First-principles data

InGaAl2N4 (space group Amm2), In_Ga (q = 0), periodic cell with 32 atoms by DFT-r2SCAN → calculated widest gap near the Fermi level 2.066 eV, calculated gap between filled and empty levels 2.066 eV
Sn2F3Cl (space group P213), neutral Cl interstitial, 24-atom cell by DFT-HSE06 → calculated widest gap near the Fermi level 1.978 eV, calculated gap between filled and empty levels 1.219 eV, net spin moment of the cell 1 μB, largest spin moment on one atom 0.208 μB
lithium sulfate (space group Cmcm), N_O (2-fold site), on 1 of 24 sublattice sites by DFT-r2SCAN → calculated widest gap near the Fermi level 4.976 eV, calculated gap between filled and empty levels 1.525 eV
tellurium (space group P212121), Sb_Te (site 2 of 4), on 1 of 32 sublattice sites by r2SCAN+D3(BJ) → calculated widest gap near the Fermi level 0.647 eV, calculated gap between filled and empty levels 0.000 eV; vs expt.: undoped Te (trigonal): band gap = 0.33 eV (300 K, direct)
La3ZnAlS7 (space group P63), Ca_La, on 1 of 12 sublattice sites by r2SCAN+D3(BJ)-ATM → calculated widest gap near the Fermi level 2.763 eV, calculated gap between filled and empty levels 0.000 eV
strontium orthovanadate (space group R-3m), Sn_V, 25% Sn doping by PBEsol+U+SOC → calculated widest gap near the Fermi level 3.362 eV; vs expt.: undoped Sr3V2O8 (R-3m): band gap = 3.75 eV (powder, UV-vis diffuse reflectance)
Na2CaPbCl6 (space group R3), Se_Cl (site 2 of 2), on 1 of 18 sublattice sites by DD-r2SCANH (remark: doubtful) → calculated widest gap near the Fermi level 3.530 eV
Ge3Si7 (space group I-4m2) by DFT-PBEsol → calculated widest gap near the Fermi level 0.302 eV, calculated gap between filled and empty levels 0.302 eV; vs expt.: Si0.7Ge0.3 (alloy, amorphous): optical gap = 1.5 eV (film, hydrogenated (a-SiGe:H), Tauc plot)
Mg2Cd3S3Se2 (space group Imm2), As_S (site 2 of 3), on 1 of 9 sublattice sites by DFT-HSE06 → calculated widest gap near the Fermi level 1.089 eV, calculated gap between filled and empty levels 0.796 eV, net spin moment of the cell 1 μB, largest spin moment on one atom 0.429 μB
niobium oxide arsenate (space group P4/n), Zr_Nb, on 1 of 4 sublattice sites by TASK → calculated widest gap near the Fermi level 3.924 eV
NaTl2MnCl6 (space group I4/m) by r2SCAN50 (remark: doubtful) → calculated widest gap near the Fermi level 4.116 eV
ZnAl2Se3Te (space group P1) by rMS-RPBEl → calculated widest gap near the Fermi level 2.252 eV, calculated gap between filled and empty levels 2.252 eV
Zn2SSe (space group Pm), Va_S (q = 0) (site 2 of 3), periodic cell with 24 atoms by DFT (LDA) → calculated widest gap near the Fermi level 1.289 eV, calculated gap between filled and empty levels 1.289 eV
Cr2CoGaO6 (space group R3) by N12 (remark: doubtful) → calculated widest gap near the Fermi level 0.600 eV
La2FeAlO6 (space group R-3), La_Fe (q = 0), periodic cell with 40 atoms by DFT-r2SCAN (remark: not the ground state) → calculated widest gap near the Fermi level 1.487 eV, calculated gap between filled and empty levels 1.487 eV
Zn3Ta2O8 (space group C2/c) by evGW@r2SCAN → calculated widest gap near the Fermi level 6.297 eV, calculated gap between filled and empty levels 6.297 eV; vs expt.: band gap = 4.5 eV (powder, UV-Vis diffuse reflectance)
nickel orthosilicate (space group Fd-3m) by BEEF-vdW → calculated widest gap near the Fermi level 1.107 eV, calculated gap between filled and empty levels 1.107 eV
Mg2Zn2S3Te (space group Cm), Al_Mg (next to 2 S and 2 Te), 12.5% Al doping by DFT-HSE06 → calculated widest gap near the Fermi level 2.324 eV, calculated gap between filled and empty levels 0.000 eV
Cd6SSe2Te3 (space group Pmm2) by DD-r2SCANH → calculated widest gap near the Fermi level 1.640 eV, calculated gap between filled and empty levels 1.640 eV
WMo2Se3Te3, neutral Te-on-Se antisite (next to 3 Mo) in a sheet, 27-atom cell by DFT-HSE06 → calculated widest gap near the Fermi level 1.795 eV, calculated gap between filled and empty levels 1.795 eV
Mg5Zn3O8 (space group P2/m) by DFT-HSE06 → calculated widest gap near the Fermi level 4.787 eV, calculated gap between filled and empty levels 4.787 eV
Mg2Cd3Te5 (space group Cm) by DFT-r2SCAN → calculated widest gap near the Fermi level 1.824 eV, calculated gap between filled and empty levels 1.824 eV; vs expt.: Cd0.6Mg0.4Te (alloy, F-43m): band gap = 2.35 eV (film, 5 K)
hexagonal zinc sulphide by DFT-PBEsol → calculated widest gap near the Fermi level 2.148 eV, calculated gap between filled and empty levels 2.148 eV; vs expt.: band gap = 3.91 eV (2H, 2 K, gap at Gamma)
orthorhombic silver aluminate, Rh_Ag, on 1 of 8 sublattice sites by r2SCAN0 (remark: doubtful) → calculated widest gap near the Fermi level 2.042 eV; vs expt.: undoped AgAlO2 (Pna21): band gap = 2.95 eV (powder)
HgZn2SSe2 (space group P3m1), S_Se (q = 0) (next to 1 Hg and 3 Zn), periodic cell with 24 atoms by DFT-HSE06 → calculated widest gap near the Fermi level 0.977 eV, calculated gap between filled and empty levels 0.977 eV
Sn6SiO8 (space group I-4m2), Fe substituting for Sn, 1 in 12 by DFT-HSE06 → calculated widest gap near the Fermi level 2.039 eV, calculated gap between filled and empty levels 2.039 eV, net spin moment of the cell 4 μB, largest spin moment on one atom 3.395 μB
ilmenite-type zinc metasilicate (space group R-3) by DFT-HSE06 → calculated widest gap near the Fermi level 5.959 eV, calculated gap between filled and empty levels 5.959 eV
Ga5Al3N8 (space group R3m) by DFT-HSE06 → calculated widest gap near the Fermi level 3.474 eV, calculated gap between filled and empty levels 3.474 eV
Mg2InCr3S8 (space group R-3m), Fe substituting for Mg, 1 in 4 by DFT-HSE06 (remark: not the ground state; doubtful) → calculated widest gap near the Fermi level 1.342 eV
CaYO2Cl (space group C2/m), S substituting for Cl, 1 in 6 by HISS → calculated widest gap near the Fermi level 3.491 eV, calculated gap between filled and empty levels 2.532 eV, net spin moment of the cell 1 μB, largest spin moment on one atom 0.756 μB
NaSrLaBr6 (space group P3), Na_i (q = 0), periodic cell with 27 atoms by DFT-HSE06 → calculated widest gap near the Fermi level 4.703 eV, calculated gap between filled and empty levels 0.233 eV, net spin moment of the cell 1 μB, largest spin moment on one atom 0.301 μB
M-type yttrium tantalate, Ge_Ta, on 1 of 4 sublattice sites by DD-r2SCANH (remark: doubtful: the k-mesh, or the interpolation on it, may be too coarse) → calculated widest gap near the Fermi level 5.454 eV; vs expt.: undoped YTaO4 (C2/c): band gap = 5.0 eV (transmittance)